Simulation summary

PBEsol gives TiHf$_2$NbO$_8$ (C222) (remark: doubtful) a formation energy from the elements of -3.16 eV per atom.
r2SCAN gives Au$_8$Mg$_3$ (C2/m) a formation energy from the elements of -0.43 eV per atom.
LDA predicts that V$_3$Cr$_3$Ge$_2$ (R32) (remark: doubtful: it includes the strain energy of another functional's geometry) has a formation energy from the elements of -0.33 eV per atom.
SCAN predicts that ZnHgSeTe (P3m1) (remark: doubtful: it includes the strain energy of another functional's geometry) has a formation energy from the elements of -0.36 eV per atom.
r2SCAN predicts that YScCu$_2$O$_4$ (P-3m1) has a formation energy from the elements of -2.59 eV per atom.
rSCAN predicts that BeHgZnS$_3$ (Imm2) (remark: doubtful: it includes the strain energy of another functional's geometry) has a formation energy from the elements of -0.75 eV per atom.
PBEsol gives SrMgNiPdSi$_2$ (P2$_1$/m) a formation energy from the elements of -0.61 eV per atom.
MACE-MPA-0 (machine-learned potential) predicts that Cr$_4$Ru (I4/m) has a formation energy from the elements of 0.09 eV per atom.
r2SCAN+D3(BJ) predicts that C$_4$H$_9$AsO$_4$S (Pc) has a formation energy from the elements of -0.46 eV per atom.
PET-OMat-S (machine-learned potential) predicts that MnFeCo$_3$Ni$_2$Pd (C2/c) has a formation energy from the elements of 0.00 eV per atom.
revTPSS gives TiWAl$_6$ (C2/m) (remark: doubtful: it includes the strain energy of another functional's geometry) a formation energy from the elements of -0.30 eV per atom.
MACE-MPA-0+D3(BJ) (machine-learned potential) gives InGaS2 (P3m1) a formation energy from the elements of -0.64 eV per atom.
PBEsol gives Ti$_6$Bi$_2$O (C2/m) a formation energy from the elements of -0.69 eV per atom.
r2SCAN gives Cu2ZnGeSe4 (I-4) a formation energy from the elements of -0.44 eV per atom.
PET-OMAD-S (machine-learned potential) predicts that Al$_4$NP$_2$As (Pm) has a formation energy from the elements of -0.59 eV per atom.
HSE06 gives NiFe (R-3m) (remark: doubtful: it includes the strain energy of another functional's geometry) a formation energy from the elements of 0.00 eV per atom.
TM predicts that ZrIrSi (Pnma) (remark: doubtful: it includes the strain energy of another functional's geometry) has a formation energy from the elements of -1.21 eV per atom.
r2SCAN predicts that EuNiPb$_3$ (I4mm) (remark: doubtful: it includes the strain energy of another functional's geometry) has a formation energy from the elements of -0.30 eV per atom.
PBEsol predicts that Ba2Ag2TiSe4S (Cm) has a formation energy from the elements of -1.18 eV per atom.
PBEsol gives Ir$_2$CuAl$_4$ (R-3m) a formation energy from the elements of -0.69 eV per atom.
Experiment gives Bi2WO6 (Pca21) a formation enthalpy of -1441 kJ/mol (oxide-melt solution calorimetry). PBEsol gives bismuth tungstate (C2/m) a formation energy from the elements of -1.78 eV per atom.
PET-OMat-S (machine-learned potential) gives Ir$_4$SiGe (Pmn2$_1$) a formation energy from the elements of -0.28 eV per atom.
r2SCAN gives Ge3SbO4F3 (P1) (remark: doubtful: it includes the strain energy of another functional's geometry) a formation energy from the elements of -1.61 eV per atom.
PBEsol gives Cu$_4$ZnHgSn$_2$Se$_4$Te$_4$ (Amm2) a formation energy from the elements of -0.22 eV per atom.
PBEsol gives SrTlO$_6$I (P312) a formation energy from the elements of -1.25 eV per atom.
SCAN predicts that TlInF$_6$ (R-3) (remark: doubtful: it includes the strain energy of another functional's geometry) has a formation energy from the elements of -2.33 eV per atom.
PBEsol gives Au2LuLaO6 (R32) a formation energy from the elements of -1.63 eV per atom.
r2SCAN gives Sc$_2$PdRh (P4/mmm) a formation energy from the elements of -1.01 eV per atom.
Experiment gives HfTiO4 (orthorhombic alpha-PbO2 type, disordered, Pbcn) a formation enthalpy of -2034 kJ/mol (powder, 298 K, oxide-melt solution calorimetry with tabulated oxide enthalpies). SevenNet-0 (machine-learned potential) predicts that hafnium titanate (Pc) has a formation energy from the elements of -3.32 eV per atom.
HSE06 gives Pt$_4$Co$_4$Si$_3$Ge (Pm) (remark: doubtful: it includes the strain energy of another functional's geometry) a formation energy from the elements of -0.51 eV per atom.
HSE06 predicts that LaInS$_2$ (R-3m) (remark: doubtful: it includes the strain energy of another functional's geometry) has a formation energy from the elements of -1.56 eV per atom.
PET-OMat-S (machine-learned potential) gives TaCr$_2$AlC$_2$ (P6$_3$/mmc) a formation energy from the elements of -0.30 eV per atom.